Mo1 Pt2 Si3 (space group Pmc21, #26), Zn_Si (next to 2 Mo, 4 Pt and 2 Si), 1 in 12 by DFT (PBE) (remark: doubtful: it includes the strain energy of another functional's geometry) -> substitution energy E_sub 0.87 eV
Ba2 O6 Ti1 Zr1 (space group P4/mmm, #123) by r2SCAN meta-GGA -> atomic volume 13.9 Å3/atom
Cd1 S2 Zn1(11-20) (space group P3m1, #156), 4.0 Å film by DFT (PBE) -> mean NN distance 2.326 angstrom, separation of the film's two opposite outermost atomic planes 2.543 angstrom, smallest interatomic separation 2.273 angstrom
Al2 As5 Ga3(100) (space group Imm2, #44), 4.1 Å film by DFT (PBE) -> mean NN distance 2.429 angstrom, separation of the film's two opposite outermost atomic planes 2.560 angstrom, smallest interatomic separation 2.423 angstrom
In5AlN6 (space group P31m) by r2SCAN meta-GGA -> computed energy gap 0.62 eV
Bi2 Ca1(001) (space group Cmcm, #63), 4.5 Å film by revPBE+D3(BJ) -> γ_surf 0.84 J/m^2
Bi1 O2 Rb1(001) (space group C2/c, #15), 12.6 Å film by DFT (PBE) -> ionization potential 4.32 eV
S1 Se1 Sn1 (space group P3m1, #156), V_Se^× (site 1 of 4), 36-atom cell, from the pure elements by PET-MAD-S 1.6+D3(BJ) (machine-learned potential) -> defect formation enthalpy ΔH_f 1.57 eV
Ag1 In1 Te2(110) (space group I-42d, #122), 9.0 Å film by DFT-LDA -> ionization potential 5.27 eV
Cr1 Mo2 O12 W1 (space group P1, #1) by PBE+U (remark: doubtful) -> effective mass of electrons 0.84 m_0
silver subfluoride (Ag2F) (space group P-3m1) by r2SCAN meta-GGA -> cell length a 2.996 angstrom, c lattice constant 5.723 angstrom, calculated density 8.763 g/cm3, mean NN distance 2.465 angstrom, average bond length from F to its 6 closest atoms 2.465 angstrom; vs experimental value: a = 2.989 Å (anti-CdI2 type), density = 8.6 g/cm³ (hexagonal)
Ba1 O6 Sr1 Ti2 (space group R3m, #160), F_O (6-fold site), 16.7% F by rSCAN -> computed widest DOS gap near the Fermi level E_F 2.519 eV, computed energy gap between occupied and unoccupied states 0.000 eV; vs experimental value: Ba0.5Sr0.5TiO3 (alloy, Pm-3m): optical gap = 3.05 eV (film, spin-coated at 5500 rpm on Si, annealed at 850 C, Tauc plot from reflectance)
C2 Ti1 Zr1(110) (space group P4/mmm, #123), 9.1 Å film by r2SCAN meta-GGA -> DOS near E_F (about ±0.2 eV) 0.131 states/eV per atom
Ge5 S1 Se2 Te2(010) (space group Cm, #8), 4.0 Å film by DFT-LDA -> conduction band minimum below the vacuum level 3.78 eV
Ge2 S1 Se1 (space group Pmc21, #26), 2D form, 2 layers by rVV10 (remark: doubtful) -> ionization potential 4.83 eV; vs experimental value: Ge2 S1 Se1 (alloy, Pnma): ionisation energy = 5.6 eV (XPS)
Fe1 Ru1 Se2 Zr2 (space group R3m, #160), As_Se (next to 3 Fe, 1 Ru and 6 Zr), 25% As by DFT (PBE) -> cell length a 4.224 angstrom, c lattice constant 20.81 angstrom, mean dopant–neighbour distance over the 10 closest atoms 2.798 angstrom, ΔV_atom/V_atom 0.077 %
Li1 Pd2 Sn1 (space group Fm-3m, #225), Fe_Pd, 1 in 16 by r2SCAN meta-GGA -> cell length a 6.287 angstrom, mean dopant–neighbour distance over the 8 closest atoms 2.692 angstrom, ΔV_atom/V_atom -0.400 %
Ag7 Au2 In3 (space group Amm2, #38) by DFT (PBEsol) -> ΔE_f 0.00 eV per atom
Bi2 Te3 (space group R-3m, #166), 2D form, 3 layers by PBEsol0 -> computed energy gap 1.27 eV; vs experimental value: Bi2 Te3 (rhombohedral tetradymite, R-3m): band gap = 0.14 eV (film, 10 layers, 300 K, ARPES)
zinc-blende GaP(110), 5.8 Å film by HSE06@PBE -> conduction band minimum below the vacuum level 4.82 eV; vs experimental value: electron affinity = 3.74 eV ((110) face, photoemission ionisation energy less the band gap)
Ga3 In1 N4 (space group P-43m, #215) by PET-MAD-S 1.6 (machine-learned potential) -> atomic volume 12.4 Å3/atom
C6 Si5 Ti1 (space group P3m1, #156), V_Si^× (site 2 of 5), 48-atom cell by DFT (PBEsol) -> average outward relaxation of the first-neighbor shell around the defect 0.319 angstrom, largest displacement magnitude among host-lattice atoms 0.376 angstrom
Mn1 O4 V1(100) (space group Pmn21, #31), 5.7 Å film by DFT (PBE) -> γ_surf 0.54 J/m^2
C3 Si5 (space group P-43m, #215) by r2SCAN meta-GGA -> cell length a 4.644 angstrom
rutile VO2 by DFT-LDA -> DOS near E_F (about ±0.2 eV) 0.528 states/eV per atom, degree of spin polarisation around E_F 75.07 %, maximum site-projected spin moment 1.080 μB
fcc Au by r2SCAN meta-GGA -> DOS near E_F (about ±0.2 eV) 0.271 states/eV per atom, mean Fermi speed 14.23 10⁵ m/s
L10 NiCu(110) (space group P4/mmm, #123), 8.7 Å film by DFT (PBE) (remark: doubtful: it includes the strain energy of another functional's geometry) -> γ_surf 1.90 J/m^2
BN (space group Fmm2) by HSE06@PBE -> computed energy gap 4.61 eV; vs experimental value: BN (phase not stated): band gap = 6.0 eV (indirect)
α-cristobalite SiO2 (space group P43212, #96) by PBE+D3 -> ΔE_f -2.69 eV per atom; vs experimental value: formation enthalpy = -908.3 kJ/mol (298 K)
Al2 Nb1 O8 Ta1 (space group Cm, #8) by MACE-MPA-0 (machine-learned potential) (remark: doubtful: the cell and its end members may not have kept one structure) -> mixing energy relative to AlTaO4 and AlNbO4 in the Cmc21 structure 1.957 meV/atom
In2 S1 Se1 (space group P3m1, #156), 2D form, 2 layers by PBE+D3(BJ) -> mean NN distance 2.593 angstrom, thickness d from the bottommost to the topmost atom 13.39 angstrom, average interlayer spacing 8.022 angstrom
Ga2 Zr1 (space group Cmmm, #65), Zn_Ga (site 2 of 3), 6.25% Zn by DFT (PBE) -> cell length a 4.004 angstrom, b-axis length 12.97 angstrom, c lattice constant 4.154 angstrom, mean dopant–neighbour distance over the 12 closest atoms 2.911 angstrom, ΔV_atom/V_atom -0.237 %